When Al5N3O3 in Pmm2, #25 is calculated with r2SCAN+D3(BJ), the mean atomic volume is 11.2 Å³ per atom. Measurements on YCuP2 (Cmme) find a volume of 17.13 Å³/atom (diffraction). We ran TM on YCuP2 in I-4m2, #119 and found that its mean atomic volume is 17.1 Å³ per atom. When SnGe3 in R-3m (+2% uniaxial strain along [11-20]) is calculated with HSE12, the mean atomic volume is 26.0 Å³ per atom. We ran optB88-vdW on FeNi4 in I4/m, #87 and found that its mean atomic volume is 11.0 Å³ per atom. When AgAlSiSe4 in I-4, #82 is calculated with DFT (LDA), the mean atomic volume is 23.8 Å³ per atom. When WPtCuZn in F-43m, #216 is calculated with DFT-PBEsol, the mean atomic volume is 14.1 Å³ per atom. When Mg2Pd2Ga in Immm, #71 is calculated with DFT-PBEsol, the mean atomic volume is 17.2 Å³ per atom. As measured, TlF (P4/nmm) at ambient pressure has a volume of 21.91 Å³/atom (diffraction). We ran DFT (LDA) on thallium fluoride (TlF) in P4/nmm, #129 (at 1.5 GPa) and found that its mean atomic volume is 18.1 Å³ per atom. We ran DFT (LDA) on AgZnGaTe3 in P1 and found that its mean atomic volume is 28.7 Å³ per atom. When 2H-SnS2 in P-3m1 is calculated with PBEsol+D3, the mean atomic volume is 21.7 Å³ per atom. When Rh2CdPb3 in Fmmm is calculated with DFT (r2SCAN), the mean atomic volume is 23.4 Å³ per atom. When CoPt3Al4 in R3, #146 is calculated with DFT-PBEsol, the mean atomic volume is 13.8 Å³ per atom. Experimentally, InPO4 (Cmcm) has a volume of 11.75 Å³/atom (diffraction). We ran PET-OMat-S+D3(BJ) (machine-learned potential) on CrVO4-type indium phosphate in Cmcm, #63 and found that its mean atomic volume is 12.3 Å³ per atom. We ran SOGGA on Sc2YAl2N5 in R3m, #160 and found that its mean atomic volume is 10.6 Å³ per atom. We ran SevenNet-0 (machine-learned potential) on ordered NaGaTe0.5Se1.5 in C2, #5 and found that its mean atomic volume is 28.9 Å³ per atom. When unstrained WOCl4 (I4) is measured, the volume is 23.94 Å³/atom (diffraction). When tungsten oxytetrachloride (WOCl4) in I4, #79 (under biaxial strain of -1% in the (001) plane) is calculated with DFT (LDA), the mean atomic volume is 20.3 Å³ per atom. When Y3MgPt4Sb4 in P-43m, #215 is calculated with DFT-PBEsol, the mean atomic volume is 22.7 Å³ per atom. When NbWMoO9 in P3m1, #156 is calculated with PET-OMat-S (machine-learned potential), the mean atomic volume is 14.9 Å³ per atom. Experiment gives WO2 (P21/c) a volume of 11.09 Å³/atom (diffraction). We ran SOGGA on tungsten dioxide (WO2) in Fm-3m, #225 and found that its mean atomic volume is 9.7 Å³ per atom. We ran DFT (r2SCAN) on RbIn4I5 in I4/m, #87 (under biaxial strain of +2.25% in the (001) plane) and found that its mean atomic volume is 45.9 Å³ per atom. We ran rVV10 on MgAcSnBr in R-3m, #166 and found that its mean atomic volume is 33.3 Å³ per atom. When Mg2Sc2Cd3Zn in P-4m2 is calculated with DFT-PBEsol, the mean atomic volume is 19.6 Å³ per atom. When RbTlSe in R3m, #160 is calculated with hybrid DFT (HSE06), the mean atomic volume is 38.6 Å³ per atom. We ran DFT (r2SCAN) on NbRuIrCo in Pmmm, #47 (at 1.5 GPa) and found that its mean atomic volume is 13.7 Å³ per atom. When ordered Sr1.75Ca0.25As in C2/m, #12 is calculated with r2SCAN+D4, the mean atomic volume is 31.9 Å³ per atom. When YZrCu2In2 in P-6m2 is calculated with optB88-vdW, the mean atomic volume is 20.5 Å³ per atom. We ran DFT (LDA) on Zn3S2Se in Imm2, #44 and found that its mean atomic volume is 19.4 Å³ per atom. When HfZr2 in I4/mmm, #139 is calculated with vdW-DF2, the mean atomic volume is 24.1 Å³ per atom. We ran PET-OMat-S (machine-learned potential) on Zn4STe3 in R3m and found that its mean atomic volume is 27.2 Å³ per atom. We ran SOGGA11 on LaMgPtGe2 in I-4m2, #119 and found that its mean atomic volume is 20.4 Å³ per atom. We ran AM05 on Sn2GeSiO8 in C2/m and found that its mean atomic volume is 10.4 Å³ per atom. When Rh2ZnGe in Fm-3m, #225 is calculated with DFT-PBEsol, the mean atomic volume is 13.3 Å³ per atom.